DFT results

CaCd₇O₈ (P3m1)
functional: evGW0@r²SCAN
calculated E_gap: 1.1 eV

CdZn₅Te₆ (Pmm2)
functional: HSE06
calculated E_gap: 2.1 eV

AgBO2 (C2/c)
functional: HSE06+D3
calculated E_gap: 3.3 eV

Rb₂NaAgTiTe₄ (C222)
functional: HSE06
calculated E_gap: 1.7 eV

Nb₄AlSiC₂ (P6̄m2)
functional: vdW-DF3-opt1
calculated E_gap: 0.0 eV

Li₃PSe₄ (Pmn2₁), at 3 GPa
functional: M06
calculated E_gap: 3.8 eV

Ba₃SrTa₂O₉ (P3̄m1), +2.4% biaxial strain in the (10-10) plane
functional: AM05
calculated E_gap: 3.4 eV

Mg₂Cd₄TeSSe₄ (C2/m), -0.75% biaxial strain in the (001) plane
functional: LC-ωPBE
remark: doubtful
calculated E_gap: 4.7 eV

Hg₅Cu (P4/mmm)
functional: r2SCAN
calculated E_gap: 0.0 eV

Al₂In₂P₃Sb (Pmm2)
functional: HISS+SOC
calculated E_gap: 1.7 eV

CsCaCO3F (P-6m2)
functional: PBEsol
calculated E_gap: 4.5 eV

Lu₂AgP₂O (C2/m)
functional: HSE06
calculated E_gap: 0.3 eV

Mg₄TaNbN₆ (Cm), at 10 GPa
functional: DD-RSH-CAM
calculated E_gap: 3.3 eV

Ba₂SrCa₇Mg₂ (I4mm)
functional: r²SCAN+SOC
calculated E_gap: 0.0 eV

ScSb₃STe₅ (Pm)
functional: r²SCAN+D3(BJ)
calculated E_gap: 0.5 eV

PtO₂ (P6₃mc), +1% biaxial strain in the (0001) plane
functional: evGW@r²SCAN
calculated E_gap: 3.0 eV
measured: PtO2 (P-3m1): band gap 1.3 eV (film, optical)

GaPSSe₃ (P1)
functional: HSE06
calculated E_gap: 2.6 eV

Rh₃Ag₂Sb (P3̄m1), +1.2% biaxial strain in the (0001) plane
functional: PBEsol
calculated E_gap: 0.0 eV

MgPb₂S₂Se (I4/mmm), at 4 GPa
functional: r²SCAN50
calculated E_gap: 3.4 eV

RbNaNb₂O₆ (Pm), on the lattice of KNaNb2O6
functional: HSE06
calculated E_gap: 3.4 eV

CsScSeTe (R3m)
functional: GW (G0W0 from HSE06)
calculated E_gap: 2.4 eV

AlBN₂ (Cm)
functional: LDA
calculated E_gap: 2.9 eV

Ga₄SiO₈ (C2/m), +4.5% biaxial strain in the (001) plane
functional: HISS
calculated E_gap: 5.0 eV

V₃W₅ (Im3̄m), +1.5% biaxial strain in the (110) plane
functional: WC
calculated E_gap: 0.0 eV